DFT results

InAsS (P21/m), +2.4% uniaxial strain along [100]
functional: r²SCAN
volume: 22.6 Å³/atom

HfMnIrRh (#216)
functional: r²SCAN
volume: 15.8 Å³/atom

TaWS2Se2 (#156)
functional: HSE06+D3(BJ)
volume: 18.6 Å³/atom

thortveitite-type Y2Si2O7
functional: SevenNet-0 (machine-learned potential)
volume: 13.4 Å³/atom
expt.: volume 12.91 Å³/atom (100 K, diffraction)